Measurements on FeSi2 (Cmce) find a work function of 4.7 eV (film, ultraviolet photoelectron spectroscopy).
Q: What does optB88-vdW give for the (001) surface of FeSi2 in P4/mmm (15.3 Å film)?
A: The electron work function is 5.8 eV.

Task: estimate the DFT (LDA) result for the (001) surface plane of Ta$_5$NbMo$_6$ intermetallic in Immm (d$_{slab}$ = 6.8 Å).
Answer: electron work function 4.5 eV

Task: estimate the r2SCAN+SOC result for the (100) surface of SrAg3Ga in I4mm (9.4 Å film).
Answer: electron work function 3.6 eV

Task: estimate the r2SCAN+rVV10 result for the (100) surface plane of FePd$_3$Cu intermetallic in Cmcm (d$_{slab}$ = 3.9 Å).
Answer: electron work function 4.9 eV

Task: estimate the HISS result for a (010)-cut slab of Co$_5$Pt$_6$Cu intermetallic (~11 Å thick ({110} of the parent tetragonal lattice), outermost Co replaced by Fe) (remark: doubtful: the run may have ended in a false, metastable or unconverged electronic or spin state).
Answer: electron work function 4.8 eV

Task: estimate the DFT-HSE06 result for a (001)-cut slab of Nb$_2$Ru intermetallic (thickness ≈ 10 Å).
Answer: electron work function 4.1 eV

Task: estimate the DFT-PBEsol result for Ge1 La1 Mn2 Si1(100) in I4mm (d$_{slab}$ = 6.0 Å).
Answer: electron work function 3.7 eV

Task: estimate the DFT-HSE06 result for the (010) surface plane of Y$_2$PdGe (yttrium palladium germanide) in Amm2 (d$_{slab}$ = 11.6 Å).
Answer: electron work function 3.3 eV

Task: estimate the DFT-PBEsol result for the (11$\bar{2}$0) surface plane of CaMgAu$_4$In$_2$ intermetallic in R$\bar{3}$m (d$_{slab}$ = 4.8 Å).
Answer: electron work function 3.8 eV

Q: What does HSEsol give for the (010) surface plane of HfNb$_2$B$_4$ (hafnium niobium boride) in Immm (d$_{slab}$ = 8.3 Å)?
A: The electron work function is 4.5 eV.

Task: estimate the r2SCAN+D3(BJ)+SOC result for the (010) surface plane of Hf$_2$N (hafnium nitride) in Pnnm (d$_{slab}$ = 8.2 Å).
Answer: electron work function 3.7 eV

Task: estimate the DFT-r2SCAN result for the (110) surface plane of TiRuIrAl intermetallic in F$\bar{4}$3m (d$_{slab}$ = 12.8 Å).
Answer: electron work function 4.6 eV

Q: What does DFT-r2SCAN give for the (010) surface plane of V$_5$Ge (vanadium germanide) in Cmmm (d$_{slab}$ = 12.2 Å)?
A: The electron work function is 4.9 eV.

Task: estimate the WC result for a bromine atom occupying a sulfur lattice site (Br$_\text{S}$) (site 1 of 5) in a sheet of Mo2 S5 Se1 Ti1 (sublattice concentration 1/15) (remark: doubtful).
Answer: electron work function 5.7 eV

Q: What does DFT (LDA) give for a (110)-cut slab of Mg$_4$AgIn$_5$ intermetallic (~9 Å thick, outermost In replaced by Sn)?
A: The electron work function is 4.2 eV.

Task: estimate the PBEsol+SOC result for the (10$\bar{1}$1) surface plane of Fe$_3$Ga$_2$ intermetallic in R$\bar{3}$m (d$_{slab}$ = 4.2 Å).
Answer: electron work function 4.5 eV

Q: What does DFT-HSE06 give for the (110) surface of MgScPtAu in F-43m (11.5 Å film)?
A: The electron work function is 3.9 eV.

Q: What does DFT (LDA) give for ordered PbSe$_{0.4}$Te$_{0.6}$(100) in I4/mmm (d$_{slab}$ = 6.7 Å)?
A: The electron work function is 4.5 eV.

Q: What does DFT-PBEsol give for the (110) surface plane of Pd$_4$AuZn$_5$ intermetallic in P4/mmm (d$_{slab}$ = 8.1 Å)?
A: The electron work function is 4.7 eV.

Q: What does rev-vdW-DF2 give for the (101) surface plane of ScTa$_4$Fe$_5$ intermetallic in P4/mmm (d$_{slab}$ = 8.9 Å)?
A: The electron work function is 4.4 eV.

Q: What does DFT-HSE06 give for the (100) surface plane of RhPd$_2$Cu$_5$ intermetallic in I4/mmm (d$_{slab}$ = 9.5 Å)?
A: The electron work function is 4.8 eV.

Task: estimate the r2SCAN+SOC result for the (110) surface plane of HfRhCuZn intermetallic in F$\bar{4}$3m (d$_{slab}$ = 8.7 Å).
Answer: electron work function 4.4 eV

Task: estimate the DFT-PBEsol result for As1 Cu1 Te3(010) in Cmc2$_1$ (d$_{slab}$ = 9.3 Å) (remark: doubtful).
Answer: electron work function 4.4 eV

Q: What does r2SCAN+SOC give for the (010) surface plane of CuTiGe (copper titanium germanide) in Pnma (d$_{slab}$ = 5.7 Å)?
A: The electron work function is 4.4 eV.

Task: estimate the HSE12s result for the (10$\bar{1}$0) surface plane of La$_3$CoAl$_3$Sn$_2$ intermetallic in P$\bar{6}$2m (d$_{slab}$ = 6.4 Å).
Answer: electron work function 3.6 eV

Q: What does DFT-r2SCAN give for the (001) surface of Ag2Cu in Fmmm (16.4 Å film)?
A: The electron work function is 4.2 eV.

Q: What does PBEsol+SOC give for the (100) surface plane of Ti$_2$VSi$_2$ (titanium vanadium silicide) in P4/mbm (d$_{slab}$ = 6.4 Å)?
A: The electron work function is 4.1 eV.

Q: What does DFT-HSE06 give for the (10$\bar{1}$0) surface plane of K$_4$ZnSb$_2$ (potassium zinc antimonide) in R$\bar{3}$m (d$_{slab}$ = 6.9 Å)?
A: The electron work function is 2.9 eV.

Task: estimate the DFT (LDA) result for the (100) surface plane of Ni$_5$Zn$_2$As (nickel zinc arsenide) in I4/mmm (d$_{slab}$ = 7.2 Å).
Answer: electron work function 4.9 eV

Task: estimate the DFT-r2SCAN result for the (001) surface plane of Ti$_3$Rh intermetallic in Cmcm (d$_{slab}$ = 8.8 Å).
Answer: electron work function 4.3 eV

Task: estimate the DFT-PBEsol result for the (100) surface plane of YNbSi (yttrium niobium silicide) in P4/nmm (d$_{slab}$ = 9.9 Å).
Answer: electron work function 3.6 eV

Q: What does PBEsol+SOC give for the (110) surface of CrMnRuSb in F-43m (4.3 Å film)?
A: The electron work function is 4.2 eV.